First-principles data

r²SCAN+rVV10, from the optical spectrum predicts that Fe₇Ta₆ μ phase has a ħω_p (Drude) of 2.23 eV.
hybrid DFT (HSE06) predicts that gamma-Ca₂O₄Si in #62 (temperature: 300) has a κL,c (300 K, BTE, HSE06) of 8.24 W m⁻¹ K⁻¹.
the Bethe-Salpeter equation for an X-ray absorption spectrum (on r²SCAN's bands) predicts that orthorhombic perovskite GaHoO₃ has a BSE absorption cross-section at the first O K-edge peak of 2.12 Mb.
r²SCAN+U predicts that Zn(IO3)2 in P21 has a density of 5.15 g/cm3 and an energy above the convex hull of competing phases of -88 meV/atom. Experiment gives Zn(IO3)2 (phase not stated) a density of 5.063 g/cm³ (278 K).
r²SCAN+U gives the scandium vanadium oxide ScV₂O₆ in #8 (remark: without scattering by spins) a lattice thermal conductivity along the a axis at 300 K from the Boltzmann transport equation with r2SCAN+U of 2.26 W m⁻¹ K⁻¹, a b-axis κL at 300 K from the phonon BTE with r2SCAN+U of 3.58 W m⁻¹ K⁻¹, a lattice thermal conductivity along the c axis at 300 K (BTE, r2SCAN+U) of 2.98 W m⁻¹ K⁻¹, a lattice thermal conductivity along the most conductive direction at 300 K (BTE, r2SCAN+U) of 3.58 W m⁻¹ K⁻¹ and a directionally averaged isotopically pure lattice thermal conductivity κ_lat at 300 K from the Boltzmann transport equation with r²SCAN+U of 2.84 W m⁻¹ K⁻¹.
DFT (r2SCAN) predicts that the barium titanium nitride BaTiN₂ in #129 has an electronic contribution to the dielectric constant from r2SCAN of 7.68.
DFT (r2SCAN) predicts that the (031) surface of ErZn2 in Imma has a surface energy σ of 1.39 J/m².
hybrid DFT (HSE06) gives CaFe2O4-type O₄SrY₂ a computed energy band gap of 5.30 eV. In the lab, it shows a band gap of 6.1 eV (vacuum-ultraviolet reflectance).